## Na₄Ta₃NbO₁₂ (Im3̄m)
GGA-PBEsol results
incompressibility: 203 GPa

## Cs₃RbPd₂H₈ (P4̄)
r2SCAN meta-GGA results
one-third of the trace of the high-frequency dielectric tensor: 2.769
static refractive index n(0) averaged over directions: 1.664
Δn (ne − no): 0.017

## MoPd₄ (R3̄m), (0001)-plane biaxial strain: +1.5%
HSE06 hybrid DFT results
calculated Eg: 0.00 eV

## GaSeBr (P21/m)
SevenNet-0+D3(BJ) (machine-learned potential) results
remark: doubtful: it relaxed to a cell whose proportions differ from the given one's by over 8%; without LO-TO splitting
highest Γ-point phonon frequency: 305 1/cm

## ScPtNiIn (I-4m2)
HISS results
average DOS within approximately ±0.4 eV of the Fermi level: 0.381 states/eV per atom
largest normal-mode wavenumber at the simulation cell's Brillouin-zone center: 252.9 1/cm

## MgCd₃SeTe₃ (R3m), shear strain of +3.6% between the [112̄0] and [0001] directions
r2SCAN meta-GGA results
strain energy: 1.670 meV/atom
shearing stress: 0.450 GPa

## HfSnSe2Te2 (P-3m1)
HSE06+D3(BJ) results
average DOS within approximately ±0.2 eV of the Fermi level: 0.127 states/eV per atom
Hill-averaged shear modulus GH: 25.39 GPa
Young's modulus E in the Hill approximation: 62.75 GPa
c11: 99.32 GPa
c12: 24.34 GPa
c13: 18.53 GPa

## RbCdIrI₃BrCl₂ (P1)
PET-MAD-S 1.6 (machine-learned potential) results
incompressibility: 15 GPa

## Ti2ZrNi (P4/mmm)
r2SCAN+rVV10 results
mean atomic volume: 16.4 Å3/atom

## TiAg₂ (P6/mmm)
OFR2 results
remark: doubtful: it includes the strain energy of another functional's geometry
total energy with respect to the P4/nmm structure: 115.4 meV/atom

## SrBa3S4 (P4/mmm)
GGA-PBEsol results
lowest optical phonon frequency at Γ (imaginary shown as negative): 47.23 1/cm
one-third of the trace of the high-frequency dielectric tensor: 4.973
average lattice thermal conductivity at room temperature: 4.482 W/(m·K)
phonon thermal conductivity perpendicular to the c-axis at room temperature: 4.803 W/(m·K)
lattice contribution to the c-axis thermal conductivity at room temperature: 3.840 W/(m·K)
κl,avg (300 K, no isotope scattering): 4.500 W/(m·K)

## rhombohedral gadolinium oxyfluoride
GGA-PBEsol results
a: 3.835 Å
lattice constant c: 19.17 Å
crystal density: 7.844 g/cm3
mean distance to the closest neighbouring atom: 2.339 Å
mean Gd–neighbor distance (8 nearest neighbors): 2.373 Å
observed: a = 3.865, c = 19.258 Å (powder, X-ray diffraction); GdOF (phase not stated): density = 7.67 g/cm³